According to DFT (r2SCAN), the (631) surface of MnFe8 (space group I4/mmm) has a work function of 4.08 eV. According to DFT (r2SCAN), Cu₂ZnSnS₄ (CZTS) (space group Pc) has a lattice thermal conductivity along a at 300 K by the Boltzmann equation in r2SCAN of 8.90 W/(m K), a lattice thermal conductivity along b at 300 K by the Boltzmann equation in r2SCAN of 8.20 W/(m K), a lattice thermal conductivity along c at 300 K by the Boltzmann equation in r2SCAN of 8.50 W/(m K), a free path beyond which half of the heat is carried at 300 K by the Boltzmann equation in r2SCAN of 187.7 nm, a mean lattice thermal conductivity with one isotope of each element at 300 K by the Boltzmann equation in r2SCAN of 8.46 W/(m K) and a share of the heat-carrying phonons' scattering that is by four-phonon collisions at 300 K by the Boltzmann equation in r2SCAN of 17.0 %. Experiment gives Cu2ZnSnS4 (I-4) a thermal conductivity of 5.1 W/(m K) (single crystal, 295 K, 3-omega method) and a thermal conductivity of 4.72 W/(m K) (300 K). At the anisotropic Eliashberg theory in r²SCAN level, Ga₂La₂Se (space group R3̄m) shows a superconducting temperature by anisotropic Eliashberg theory in r2SCAN, with any correction for spin-orbit coupling of 0.0 K. At the r²SCAN+rVV10 level, the (110) surface plane of chalcopyrite zinc tin arsenide shows an ionization energy of 5.07 eV. At the perturbation theory (r²SCAN) level, melilite-type ZnBa₂Ge₂O₇ shows an electronic permittivity, as AMSET was given it of 3.1. At the r²SCAN+rVV10 level, SnHg₂Se₄ (space group I4̄) shows an energy of formation of -0.32 eV/atom. At the r²SCAN+rVV10 level, BiLaSb (space group P4/nmm) shows a density of 8.24 g/cm³, an energy above competing phases of 117 meV/atom, a cohesive energy of 4.09 eV/atom and a states at Fermi level of 0.69 per eV per atom. At the r²SCAN+U level, α-VSr₂O₄ shows a net moment of 0.00 μB/atom. At the DFT (r2SCAN) level, Co₃Si (space group P6₃/mmc) shows a density of 8.03 g/cm³, an energy above competing phases of 96 meV/atom, a cohesive energy of 4.86 eV/atom and a states at Fermi level of 0.57 per eV per atom. According to r²SCAN+rVV10, SnSc₂Te₄ (space group R3̄m) has a shear modulus of 19 GPa and a Young's modulus of 47 GPa. According to DFT (r2SCAN), the (100) surface plane of Fe₁₃Ge₂ (space group C2/m) has a surface energy of 2.14 J/m2. At the DFT (r2SCAN) level, SnFeCu₂Te₄ (space group I4̄2m) shows a bulk modulus of 51 GPa. According to DFT (r2SCAN), the (010) surface of Hf2ZrPb (space group Cmcm) has a work function of 4.24 eV. At the DFT (r2SCAN) level, InCo (space group P6/mmm) shows a density of 8.15 g/cm³, an energy above competing phases of 20 meV/atom and a states at Fermi level of 0.52 per eV per atom. At the DFT (r2SCAN) level, Sn₄Mn₆TbGe₂ (space group P6/mmm) shows a density of 7.90 g/cm³, an energy above competing phases of 16 meV/atom and a states at Fermi level of 0.53 per eV per atom. According to phonons alone in r²SCAN, at 300 K, Al₆Fe (space group Cmcm) has a mean free path of electrons at 300 K in r2SCAN of 7.0 nm. At the r²SCAN+rVV10 level, alpha-gallium germanium telluride shows a shear modulus of 23 GPa and a Young's modulus of 56 GPa. At the HSE06+D3 level, Ge3Sb2O9 (space group P63/m) shows an energy of formation of -1.57 eV/atom. According to DFT (r2SCAN), V6RhSi (space group Pm-3) has an energy of formation of -0.41 eV/atom. According to DFT (PBEsol), ZnTi₃O (space group P4/mbm) has a bulk modulus of 165 GPa. At the DFT (r2SCAN) level, Ti₄GeSb₂ (space group I4/mcm) shows a shear modulus of 56 GPa and a Young's modulus of 140 GPa. At the r²SCAN+rVV10 level, SiSeS (space group P2₁/c) shows a volume of 25.0 Å³/atom. According to DFT (r2SCAN), the (112̄3) surface plane of RuLiF₆ (space group R3̄) has a surface energy of 0.23 J/m2. According to r²SCAN+rVV10, TaGe₂ (tantalum digermanide) (space group P6₂22) has a volume of 15.9 Å³/atom. In experiments on it, the volume is 15.79 Å³/atom (diffraction). According to r²SCAN+rVV10, alpha-BaZr(PO4)2 (space group C2/m) has a shear modulus of 37 GPa and a Young's modulus of 93 GPa. According to DFT (r2SCAN), Pd6CuTe (space group C2/m) has a ratio of the second-greatest to the greatest of the three principal plasma energies of 0.79, a share of sunlight that a flat surface absorbs of 34 %, a transmittance of daylight through a film 10 nm thick of 24 %, a plasmonic quality −ε1/ε2 at 633 nm of 0.47, a reflectance at 633 nm of 65 % and a contrast of the reflectance between polarisations at 633 nm of 6 points. At the Boltzmann equation in r²SCAN+rVV10 level, Ni₂Gd₂Cl (space group P6̄m2) shows a share of the lattice thermal conductivity that is tunnelling between modes at 300 K by the Boltzmann equation in r2SCAN of 6.66 % and a mean width of the phonons, as a share of their frequency, at 300 K by the Boltzmann equation in r2SCAN of 4.29 %. At the r²SCANh level, HgMoN2 (space group P63mc) shows a density of 11.01 g/cm³ and an energy above competing phases of 406 meV/atom. According to DFT (r2SCAN), the (101̄0) surface plane of Ti₄La₄BaO₁₅ (space group P3c1) has a surface energy of 1.21 J/m2. At the DFT (r2SCAN) level, the (11-2) surface of Fe2Ni3 (space group C2/m) shows a surface energy of 2.15 J/m2. According to DFT (r2SCAN), Zn₄Hf (space group Imma) has a shear modulus of 47 GPa and a Young's modulus of 123 GPa. According to r²SCAN+U, CrDy₃O₆ (space group R3̄) (remark: 4f moments left out; the magnetic order is undecided) has a net moment of 0.00 μB/atom.